Computed values

| Formula | Symmetry | Case | Theory | Remark | Result | expt. |
|---|---|---|---|---|---|---|
| Co₁₀CuNi | P3m1 | - | MACE-MPA-0 (machine-learned potential) | without LO-TO splitting | highest Γ-point phonon frequency 260 cm-1 | - |
| CdP₄ (cadmium tetraphosphide) | P4₁2₁2 | - | HSE06@PBE | - | calculated direct band gap 1.726 eV | CdP4 (monoclinic, P21/c): band gap 1.15 eV (polycrystal, thermal gap from electrical measurements, resistivity and Hall constant) |
| NbO₈SiZr₂ | P4̄m2 | - | PBEsol | - | density of states N(E) averaged over approximately EF ± 0.4 eV 0.217 states/eV per atom | - |
| MoO₄W | P6̄m2 | - | optB88-vdW | - | formation enthalpy -2.2 eV/atom | - |
| trigonal Se | P3221 | -0.75% uniaxial strain along [11-20] | r²SCAN+rVV10 | doubtful: it relaxed to a cell whose proportions differ from the given one's by over 8% | lowest ω_opt(Γ) (< 0 if imaginary) 109.4 cm-1 | - |
| Ca2AlTaO6 | P4/mmm | - | PBE | - | average volume per atom 12 Å³ per atom | - |
| NbO₁₀Ta₃ | Pm | (001) in-plane biaxial strain of +0.8% | PET-MAD-S 1.6 (machine-learned potential) | - | average volume per atom 14 Å³ per atom | - |
| VBr₂ (vanadium dibromide) | P3̄m1 | - | LDA | not the ground state; doubtful | reciprocal of the direction-averaged inverse hole effective mass 2.102 m_0 | - |
| Si (elemental silicon) | Pm3̄m | - | PBE | - | average volume per atom 16 Å³ per atom | Si (Fd-3m): volume 20.02 Å³/atom (diffraction) |
| Al | Fm-3m | -1% uniaxial strain along [111] | EAM (force field) | - | elastic strain energy 0.489 meV atom⁻¹; tension-positive uniaxial stress -1.003 GPa | - |
| ScInN2 | P4/mmm | - | PET-MAD-S 1.6 (machine-learned potential) | - | formation enthalpy -1.0 eV/atom | - |
| AlInN₇Sc₅ | Cm | (001) in-plane biaxial strain of -1.6% | PET-OMat-S (machine-learned potential) | - | average volume per atom 11 Å³ per atom | - |
| PbSSeSn | - | nanosheet | r2SCAN | - | calculated band gap Eg 1.1 eV | - |
| B₄Nb₂ScV | P1 | P1 configuration, 50% heteroatomic pairs | revPBE | - | density of states N(E) averaged over approximately EF ± 0.4 eV 0.428 states/eV per atom | - |
| AlGa₄InN₆ | P3m1 | uniaxial strain ε = -3% along [0001] | GW (G₀W₀@PBE) | - | calculated band gap Eg 2.3 eV | - |
| MgO₃Zn₂ | P3m1 | - | GW (G₀W₀@PBE) | - | calculated band gap Eg 2.9 eV | MgO3Zn2 (alloy, P63mc): band gap 3.99 eV (film, optical transmission) |